Simulation summary

| Formula | Space group | Method | Volume per atom [A^3/atom] | observed |
|---|---|---|---|---|
| trigonal AuCuSn₂ | P3̄m1 | DFT (PBE) | 21.5 | - |
| trigonal O₈Si₃Ti | P3m1 | SevenNet-l3i5 (machine-learned potential) | 19.0 | - |
| monoclinic O₄ScTa | C2/c | DFT (PBE) | 11.3 | - |
| monoclinic AlO₃Sc | C2/m | MACE-MPA-0 (machine-learned potential) | 10.6 | AlO3Sc (Pnma): volume 9.30 Å³/atom (293 K, diffraction) |
| orthorhombic AuPb₄ | Ccce | PBE+D3(BJ) | 29.0 | - |
| trigonal CoFeNi | P3m1 | DFT (PBE) | 11.2 | - |
| cubic AgCuNiSn | F4̄3m | DFT (PBEsol) | 14.6 | - |
| rhombohedral HgMgSeTe | R3m | SevenNet-l3i5 (machine-learned potential) | 32.2 | - |
| A15 AuTa₃ | Pm3̄n | SevenNet-0 (machine-learned potential) | 18.1 | volume 17.78 Å³/atom (diffraction) |
| cubic BaO₃Ti | Pm3̄m | rigid-ion Morse (force field) | 12.8 | volume 12.86 Å³/atom (diffraction) |
| orthorhombic ordered Sn₀.₃₇₅Si₀.₁₂₅Ge₀.₅ | Fmm2 | DFT-LDA | 25.4 | - |
| tetragonal CGe₃ | P4̄m2 | DFT-LDA | 16.1 | - |